We ran HSE06 on Nb$_{2}$Mo$_{5}$ [I4/mmm] (uniaxial strain ∥ [110]: +1.6%) and found that its density of states within about 0.2 eV of the Fermi energy is 0.398 states/eV per atom.

When ScNiC$_{2}$ [Amm2] is calculated with HSE06, the density of states within about 0.2 eV of the Fermi energy is 0.169 states/eV per atom and the average Fermi velocity is 5.332 10⁵ m/s.

We ran PBEsol on Co [R$\bar{3}$m] and found that its density of states within about 0.2 eV of the Fermi energy is 0.943 states/eV per atom, its average Fermi velocity is 3.298 10⁵ m/s, its near-E$_{F}$ spin polarization is -67.10 % and its highest spin magnetic moment among all atomic sites is 1.594 μ_B. Experiment gives Co (phase not stated) an ordered moment of 1.71 μB (for Co, net of 3d and 4s parts, neutron diffraction).

We ran r²SCAN on hcp Ni [P6$_{3}$/mmc] (+2.25% [0001]/[1$\bar{1}$00] shear strain) and found that its density of states within about 0.2 eV of the Fermi energy is 1.514 states/eV per atom, its average Fermi velocity is 2.699 10⁵ m/s, its near-E$_{F}$ spin polarization is -80.69 %, its highest spin magnetic moment among all atomic sites is 0.720 μ_B, its strain energy is 0.979 meV atom⁻¹ and its shear stress is 1.280 GPa. Measurements on unstrained Ni (Fm-3m) find an ordered moment of 0.62 μB (for Ni, neutron scattering).

When ordered NaSi$_{0.75}$Ge$_{0.25}$ [Pmm2] ((010)-plane biaxial strain: +1%, cell clamped out of plane) is calculated with PBEsol, the density of states within about 0.2 eV of the Fermi energy is 0.271 states/eV per atom, the strain energy is 1.355 meV atom⁻¹ and the mean in-plane stress (negative in compression) is 0.886 GPa.

When Hf5ScRh4 [P4/mmm] is calculated with r2SCAN-L, the density of states within about 0.2 eV of the Fermi energy is 0.959 states/eV per atom.

We ran HSE06+D3(BJ) on Ti$_{2}$SnSe$_{6}$ [P$\bar{3}$1m] (at 0.5 GPa) and found that its density of states within about 0.2 eV of the Fermi energy is 0.052 states/eV per atom.

We ran r²SCAN on Nb$_{2}$Co$_{4}$Al$_{3}$ [P$\bar{3}$m1] and found that its density of states within about 0.2 eV of the Fermi energy is 0.433 states/eV per atom, its near-E$_{F}$ spin polarization is 26.82 % and its highest spin magnetic moment among all atomic sites is 1.475 μ_B.

We ran r2SCAN+rVV10 on Nb$_{2}$VSe$_{4}$Te$_{2}$ [P3m1] and found that its density of states within about 0.2 eV of the Fermi energy is 0.722 states/eV per atom, its near-E$_{F}$ spin polarization is -1.47 % and its highest spin magnetic moment among all atomic sites is 1.229 μ_B.

We ran PBEsol on Fe$_{3}$As [P6$_{3}$/mmc] (parallel spin configuration) and found that its density of states within about 0.2 eV of the Fermi energy is 0.981 states/eV per atom, its near-E$_{F}$ spin polarization is -20.28 % and its highest spin magnetic moment among all atomic sites is 2.016 μ_B.

When Ni$_{2}$Cu$_{4}$Al [R3m] is calculated with LDA, the density of states within about 0.2 eV of the Fermi energy is 0.641 states/eV per atom and the highest spin magnetic moment among all atomic sites is 0.220 μ_B.

When SrCaCo$_{4}$C$_{4}$ [I422] is calculated with TASK, the density of states within about 0.2 eV of the Fermi energy is 0.499 states/eV per atom.

When CaYSe$_{2}$ [P6$_{3}$/mmc] is calculated with LDA, the density of states within about 0.2 eV of the Fermi energy is 0.382 states/eV per atom.

We ran LDA on alpha-WC (uniaxial strain ∥ [11$\bar{2}$0]: -3%) and found that its density of states within about 0.2 eV of the Fermi energy is 0.116 states/eV per atom.

We ran WC on CaCrRh$_{2}$ [P4/mmm] (at 3 GPa) and found that its density of states within about 0.2 eV of the Fermi energy is 0.775 states/eV per atom, its average Fermi velocity is 3.224 10⁵ m/s, its near-E$_{F}$ spin polarization is 34.50 % and its highest spin magnetic moment among all atomic sites is 1.768 μ_B.

We ran r2SCAN+SOC on Sc$_{2}$N$_{3}$ [P$\bar{3}$m1] and found that its density of states within about 0.2 eV of the Fermi energy is 0.859 states/eV per atom.